DFT results

* CdAlSbSe (R3m, No. 160): HISS calculated energy band gap 1.54 eV
* BaS2 (Immm): r2SCAN (remark: without LO-TO splitting) maximum zone-center phonon frequency (no LO-TO splitting) 487 cm^-1 [experiment: BaS2 (C2/c): highest zone-centre phonon 474 cm⁻¹ (nanostructure, Raman)]
* PdAu2InSb2 (P-4m2, No. 115): PBEsol formation energy from the elements -0.04 eV/atom
* GeSi3C3Sn (Pmm2, No. 25): HSE06 density of states within about 0.2 eV of the Fermi energy 0.141 states/eV per atom
* In4P2BiSb (P-4m2, No. 115): PBEsol (remark: without LO-TO splitting) maximum zone-center phonon frequency (no LO-TO splitting) 286 cm^-1
* Pb3CdS2Se2 (R3m, No. 160): HISS calculated energy band gap 1.16 eV
* Rb2PtTe2 (Immm, No. 71): PBEsol volume 34.1 Å3/atom
* VGe2 (I4/mmm): PET-OMAD-S (machine-learned potential) arithmetic mean of the Voigt and Reuss shear moduli 99.64 GPa, Young's modulus (Voigt–Reuss–Hill average) 241.3 GPa, elastic constant C11 213.0 GPa, elastic constant C12 124.8 GPa, elastic constant C13 73.13 GPa, elastic constant C33 284.0 GPa
* V3Nb5 (P4/mmm): HSE06 calculated energy band gap 0.00 eV
* Be3MgSeTe3 (R3m, No. 160): PBEsol elastic constant C13 28.34 GPa, elastic constant C33 123.8 GPa, elastic constant C44 18.54 GPa, Poisson's ratio (Voigt–Reuss–Hill average) 0.287, longitudinal acoustic velocity (polycrystalline average) 4.423 km/s, polycrystalline transverse sound velocity 2.417 km/s
* Sc3PdGa3Ge2 (P-62m, No. 189): SevenNet-0 (machine-learned potential) volume 17.6 Å3/atom
* La2Au4Zn3Cd (C222, No. 21): LDA (remark: doubtful: it includes the strain energy of another functional's geometry) formation energy from the elements -0.52 eV/atom
* MgAgZn2 (I-4m2, No. 119): PBEsol density of states within about 0.2 eV of the Fermi energy 0.245 states/eV per atom, Fermi-surface average of vF 10.61 10⁵ m/s, arithmetic mean of the Voigt and Reuss shear moduli 19.68 GPa, Young's modulus (Voigt–Reuss–Hill average) 54.53 GPa, elastic constant C11 98.79 GPa, elastic constant C12 65.04 GPa
* HfAl5 (Cmmm, No. 65): r2SCAN volume 16.7 Å3/atom
* CdHgSe2 (I-42d): PET-OMAD-S (machine-learned potential) direction-averaged lattice contribution to the thermal conductivity at 300 K 1.057 W/m·K, in-plane (⊥ c) lattice thermal conductivity at 300 K 1.064 W/m·K, lattice contribution to the c-axis thermal conductivity at 300 K 1.042 W/m·K, isotopically pure lattice thermal conductivity κ_pure at 300 K, averaged over x, y and z 1.060 W/m·K
* RuTiAl (I4mm, No. 107): LAK magnetic moment per atom 0.33 μ_B/atom